First-principles data

formula & space group & system & method & remark & result & measured \\
\hline
chalcopyrite ZnGeAs2 & I-42d & - & PBEsol on HSE06 bands with spin–orbit coupling & - & 300 K electron mobility averaged over x, y and z 16300 cm²/Vs; mobility of electrons within the basal plane at room temperature 15770 cm²/Vs; electron mobility μ$_e$ in the c direction at room temperature 17370 cm²/Vs; hole mobility μ$_h$ at room temperature (averaged over directions) 781.8 cm²/Vs; hole mobility in the ab plane at room temperature 652.0 cm²/Vs; c-axis μ$_p$ at room temperature 1041 cm²/Vs & hole mobility 23 cm²/(V s) (4e+18 carriers per cm³, p-type), hole mobility 55 cm²/(V s) (295 K) \\
rhombohedral InGaN$_2$ & #166 & (10$\bar{1}$0) biaxial strain, ε = +0.8% & PBEsol on HSE06 bands with spin–orbit coupling & - & 300 K electron mobility averaged over x, y and z 529.6 cm²/Vs; electron mobility at room temperature averaged over directions in the strained plane 507.0 cm²/Vs; mobility of electrons along the normal to the strained plane at room temperature 574.8 cm²/Vs & - \\
orthorhombic MgHgS$_2$ & #26 & - & PBEsol on HSE06 bands with spin–orbit coupling & - & 300 K electron mobility averaged over x, y and z 198.3 cm²/Vs & - \\
rhombohedral Y$_2$CS & #160 & (11$\bar{2}$0) biaxial strain, ε = -1.5% & PBEsol on HSE06 bands with spin–orbit coupling & - & 300 K electron mobility averaged over x, y and z 389.1 cm²/Vs; electron mobility at room temperature averaged over directions in the strained plane 358.4 cm²/Vs; mobility of electrons along the normal to the strained plane at room temperature 450.4 cm²/Vs & - \\
CuAu-ordered GaAlN$_2$ & - & under +2.25% shear between [100] and [001] & PBEsol on HSE06 bands with spin–orbit coupling & - & 300 K electron mobility averaged over x, y and z 1092 cm²/Vs; hole mobility μ$_h$ at room temperature (averaged over directions) 64.03 cm²/Vs & Al0.5Ga0.5N (alloy, P63mc): electron mobility 74 cm²/(V s) (film, 4.4e+18 carriers per cm³, n-type, Si-In co-doped); Al0.5Ga0.5N (alloy, wurtzite, P63mc): hole mobility 2.7 cm²/(V s) (film, 2.2e+17 carriers per cm³, p-type, Mg-doped, on AlN/sapphire template) \\
GaN & - & uniaxial [11$\bar{2}$0] strain of +1.2% & PBEsol on HSE06 bands with spin–orbit coupling & - & 300 K electron mobility averaged over x, y and z 1741 cm²/Vs; μ$_e$ along the stress axis at room temperature 1819 cm²/Vs; mean transverse electron mobility (⊥ to the loading axis, 300 K) 1702 cm²/Vs; hole mobility μ$_h$ at room temperature (averaged over directions) 85.82 cm²/Vs; μ$_p$ (∥ stress, 300 K) 54.99 cm²/Vs; average hole mobility perpendicular to the stress at room temperature 101.2 cm²/Vs & unstrained GaN (2H, P63mc): electron mobility 900 cm²/(V s); unstrained GaN (hexagonal, P63mc): hole mobility 10 cm²/(V s) (300 K) \\
rhombohedral NaIrSe$_2$ & #166 & - & PBEsol on HSE06 bands with spin–orbit coupling & - & 300 K electron mobility averaged over x, y and z 198.6 cm²/Vs; mobility of electrons within the basal plane at room temperature 231.8 cm²/Vs; electron mobility μ$_e$ in the c direction at room temperature 132.0 cm²/Vs; hole mobility μ$_h$ at room temperature (averaged over directions) 15.02 cm²/Vs; hole mobility in the ab plane at room temperature 19.17 cm²/Vs; c-axis μ$_p$ at room temperature 6.716 cm²/Vs & - \\
half-Heusler NbIrGe & #216 & - & PBEsol on HSE06 bands with spin–orbit coupling & - & 300 K electron mobility averaged over x, y and z 689.6 cm²/Vs; μ$_e$ along the stress axis at room temperature 689.6 cm²/Vs; mean transverse electron mobility (⊥ to the loading axis, 300 K) 689.6 cm²/Vs; hole mobility μ$_h$ at room temperature (averaged over directions) 119.4 cm²/Vs; μ$_p$ (∥ stress, 300 K) 119.4 cm²/Vs; average hole mobility perpendicular to the stress at room temperature 119.4 cm²/Vs & - \\
tetragonal Sc$_2$InN$_3$ & #139 & - & PBEsol on HSE06 bands with spin–orbit coupling & doubtful & 300 K electron mobility averaged over x, y and z 266.9 cm²/Vs; mobility of electrons within the basal plane at room temperature 400.1 cm²/Vs; electron mobility μ$_e$ in the c direction at room temperature 0.444 cm²/Vs; electron mobility at room temperature averaged over directions in the strained plane 400.1 cm²/Vs; mobility of electrons along the normal to the strained plane at room temperature 0.444 cm²/Vs; hole mobility μ$_h$ at room temperature (averaged over directions) 144.7 cm²/Vs & - \\
monoclinic AlBN$_2$ & #8 & at 4.5 GPa & PBEsol on HSE06 bands with spin–orbit coupling & - & 300 K electron mobility averaged over x, y and z 141.8 cm²/Vs & - \\
trigonal CaLi$_2$S$_2$ & #164 & - & PBEsol on HSE06 bands with spin–orbit coupling & - & 300 K electron mobility averaged over x, y and z 30.13 cm²/Vs; mobility of electrons within the basal plane at room temperature 40.44 cm²/Vs; electron mobility μ$_e$ in the c direction at room temperature 9.505 cm²/Vs & - \\
rhombohedral Cd$_2$SSe & #160 & - & PBEsol on HSE06 bands with spin–orbit coupling & doubtful & 300 K electron mobility averaged over x, y and z 541.1 cm²/Vs; mobility of electrons within the basal plane at room temperature 545.6 cm²/Vs; electron mobility μ$_e$ in the c direction at room temperature 532.0 cm²/Vs; electron mobility at room temperature averaged over directions in the strained plane 545.6 cm²/Vs; mobility of electrons along the normal to the strained plane at room temperature 532.0 cm²/Vs; hole mobility μ$_h$ at room temperature (averaged over directions) 52.35 cm²/Vs & - \\